Computed values

β-CdTeO3 (Pnma) / BLYP / formation energy: -1.1 eV/atom; vs observed: CdTeO3 (amorphous): formation enthalpy -618 kJ/mol
sulvanite Cu3VS4 / revPBE / cell volume per atom: 21 Å^3/atom; vs observed: volume 19.59 Å³/atom (diffraction)
ilmenite FeTiO3 (R-3) / PBEsol, Reuss's bound at 300 K, on the crystal relaxed again in that / K0: 184 GPa; vs observed: bulk modulus 170 GPa (ilmenite, 298 K)
V2AlC MAX phase (P63/mmc) / hybrid DFT (HSE06) / K0: 196 GPa; vs observed: bulk modulus 152 GPa (polycrystal, ultrasonic speeds of sound)
cubic Y2O3 (Ia-3) / revPBE+D3 / c33: 209 GPa / c44: 69.2 GPa / c66: 69.2 GPa; vs observed: C44 74.6 GPa (single crystal, 295 K, Brillouin spectroscopy)
pyrite-type NiSe2 (Pa-3) / hybrid DFT (HSE06) / lattice parameter a: 6.086 angstrom; vs observed: a = 5.96 Å (pyrite)
rutile TiO2 (P42/mnm) / RPBE / formation energy: -2.8 eV/atom; vs observed: formation enthalpy -218 kcal/mol (rutile, 298 K)
NaCl-type CaTe / vdW-DF3-opt2 / K0: 40 GPa; vs observed: bulk modulus 42 GPa (NaCl type, mean cation polyhedral modulus, equals crystal's by symmetry)
Na3WO4Cl (P4/nmm, no. 129) / r²SCAN+D3 / cell volume per atom: 16 Å^3/atom; vs observed: volume 16.83 Å³/atom (293 K, diffraction)
dolomite (CaMg(CO3)2) / MACE-MPA-0 (a learned potential that was trained on PBE), at its own relaxed structure and not DFT's / formation energy: -2.1 eV/atom; vs observed: formation enthalpy -2326.3 kJ/mol (dolomite, 298 K)
TbScO3 (Pnma), on the r2SCAN structure / an optimally tuned hybrid (remark: 4f levels left out) / calculated band gap: 7.1 eV; vs observed: TbScO3 (Pnma): band gap 5.61 eV (film, ellipsometry)
Ni2ZrAl (Fm-3m) / MS2 / formation energy: -0.6 eV/atom
rutile MgF2 (P42/mnm, no. 136) / r²SCAN0 / lattice parameter a: 4.590 angstrom / length of lattice vector c: 3.026 angstrom; vs observed: a = 4.64, c = 3.06 Å (rutile)
Sr4V2O4(Se2O5)(SeO3)4 (Fdd2) / SCAN / calculated minimum vertical gap between the valence and conduction bands: 3.01 eV; vs observed: band gap 2.66 eV (powder, UV-vis diffuse reflectance)
B19 TiPt (Pmma, no. 51) / rVV10 / net spin moment: 0.0 μ_B/atom
NaLiHSiB3O8 (P21/c) / optB86b-vdW / formation energy: -2.4 eV/atom
InF3 (R-3c, no. 167) / rev-vdW-DF2 / cell volume per atom: 15 Å^3/atom; vs observed: volume 15.19 Å³/atom (diffraction)
Ag7AsS6 (P213, no. 198) / optB88-vdW / cell volume per atom: 21 Å^3/atom; vs observed: volume 20.52 Å³/atom (diffraction)
perovskite PrScO3, on the r2SCAN structure / PBE0 (remark: 4f levels left out) / calculated minimum vertical gap between the valence and conduction bands: 6.84 eV; vs observed: band gap 4.74 eV
H-phase Ti2AlC / revTPSS / K0: 146 GPa; vs observed: bulk modulus 139.6 GPa (300 K, resonant ultrasound spectroscopy)
CeOs4P12 (Im-3, no. 204) / optB88-vdW / formation energy: -0.6 eV/atom
wolframite-type MgWO4 (P2/c, no. 13) / DFT-LDA / cell volume per atom: 11 Å^3/atom; vs observed: volume 11.00 Å³/atom (diffraction)
In2BP3O12 (P63/m, no. 176) / DFT (r2SCAN) / energy of cohesion: 5.39 eV/atom
hcp CrH / DFT (r2SCAN) / K0: 84 GPa; vs observed: bulk modulus 248 GPa (298 K, DAC XRD compression)
K3SmAs2S8 (C2/c, no. 15), on the r2SCAN+rVV10 structure / hybrid DFT (HSE06) (remark: 4f levels left out) / calculated band gap: 2.8 eV; vs observed: band gap 2.2 eV (UV/vis/NIR spectroscopy)
zinc-blende GaAs (F-43m) / rVV10 / cell volume per atom: 24 Å^3/atom; vs observed: volume 22.59 Å³/atom (diffraction)
Ba2NiWO6 (Fm-3m, no. 225) / DFT (r2SCAN) / longitudinal sound velocity: 5.67 km s⁻¹ / shear wave velocity: 3.15 km s⁻¹ / Debye temperature: 440 K
LaB4 (P4/mbm, no. 127) / SCAN / formation energy: -0.6 eV/atom
cubic Laves phase LaAl2 / optB88-vdW / polycrystalline shear modulus G: 43.7 GPa / isotropic Young's modulus: 108 GPa / polycrystalline Poisson's ratio ν: 0.234 / c11: 137 GPa / c12: 32.8 GPa / c13: 32.8 GPa; vs observed: C11 144 GPa
C15 ZrFe2 (Fd-3m, no. 227) / r²SCAN+rVV10 / net spin moment: 1.2 μ_B/atom; vs observed: saturation moment per atom 1.153 μB (single crystal, 4.2 K, saturation magnetization)
RhSn2 (I4/mcm, no. 140) / PBE0 / cell volume per atom: 19 Å^3/atom; vs observed: volume 19.37 Å³/atom (diffraction)
Be2SiO4 (R-3) / r²SCAN, Reuss's bound at 300 K / K0: 183 GPa; vs observed: bulk modulus 201 GPa (high-pressure X-ray diffraction)